Computed values

r2SCAN meta-GGA predicts that tetragonal LaVO4 (space group I41/amd) (no spin) has a mass density of 4.62 g cm⁻³ and an E_coh per atom of 6.61 eV per atom. r2SCAN meta-GGA gives Ru3Rh4 (space group No. 139) a formation energy per atom of 0.0 eV per atom. r2SCAN meta-GGA gives a (01-11) slab of TiTaAlC (space group No. 164) an E_surf of 2.5 J/m^2. RPBE gives a (100) slab of Ga2Te5 (space group No. 87) (remark: relaxed again to an a axis 6% longer than its try's) a RPBE ΔE_ads(*C) of 4.84 eV. r2SCAN meta-GGA gives Mo5B3 (space group No. 140) a bulk elastic modulus of 310 GPa. HSE06 hybrid DFT gives BaPb(BO3)2 (space group R-3) a calculated bandgap energy of 3.7 eV. r2SCAN meta-GGA predicts that Nb15CdB16 (space group No. 35) has a bulk elastic modulus of 259 GPa. r2SCAN meta-GGA gives In3GaO6 (space group No. 206) an atomic volume of 12 Å3/atom. r2SCAN meta-GGA gives Ba2PN3 (space group No. 64) a formation energy per atom of -1.1 eV per atom. r2SCAN+rVV10 gives CuZnGaS3 (space group I-42d) (elements: metals) a lowest antisite pair formation energy of 0.30 eV. r2SCAN meta-GGA predicts that Ti4Ni2As3 (space group No. 38) has a bulk elastic modulus of 165 GPa. RPBE predicts that a (201) slab of TiFeNi6 (space group No. 123) has a RPBE ΔE_ads(*H) of -0.62 eV. r2SCAN meta-GGA predicts that Ti2Ta2In (space group No. 139) has an elongation of the equilibrium morphology of 1, a flatness of the Wulff construction of 1.24, a surface area fraction of the dominant form on the equilibrium crystal shape of 27 %, an area-averaged γ of the equilibrium crystal shape (ECS) of 1.99 J/m^2, an energy of formation of a 5 nm nanocrystal of 0.138 eV per atom and a Wulff shape sphericity Ψ of 0.94. r2SCAN+rVV10 gives CsEr2Ag3Te5 (space group No. 63) a bulk elastic modulus of 39 GPa. GW (G0W0 from r2SCAN) predicts that Al2SeO6 (space group No. 58) (start: r²SCAN) has a calculated bandgap energy of 6.0 eV. r2SCAN meta-GGA gives PbSb2O6-type CaSb2O6 (space group No. 162) a modulus of elasticity in shear of 57 GPa and a Young modulus of 147 GPa. DD-r2SCANH with spin-orbit coupling gives NaSrP (space group No. 189) a calculated bandgap energy of 2.5 eV. r2SCAN+rVV10 gives the (151) surface of LaAg2Bi2 (space group Cmcm) a work function Φ of 4.1 eV. the filling of voids (r2SCAN) predicts that V2SiO5 (space group No. 141) (element: Cu) has a copper uptake in atoms per formula unit of 1. PET-MAD, by classical dynamics gives Nb3AlC (space group Cmcm) (temperature: 1600) a mean linear thermal expansion coefficient from 300 to 1600 K by molecular dynamics with a universal interatomic potential of 8.7 ppm/K. r2SCAN meta-GGA gives triclinic RbNbO3 an electron polaron level depth (E_CBM − ε_pol) of 1.51 eV, an EST (electron) of 0.63 eV and a depth of the small electron polaron state localised on niobium of 1.51 eV. r2SCAN meta-GGA predicts that Nb7RhGa24 (space group No. 123) has an atomic volume of 16 Å3/atom. r2SCAN meta-GGA predicts that the (100) surface of Cs12PdIr3F28 (space group Immm) has an E_surf of 0.2 J/m^2. r2SCAN meta-GGA gives TlAgTe2 (space group No. 129) a formation energy per atom of -0.2 eV per atom. When TlAgTe2 (I-4m2) is measured, the formation enthalpy is -71.51 kJ/mol (298 K, EMF).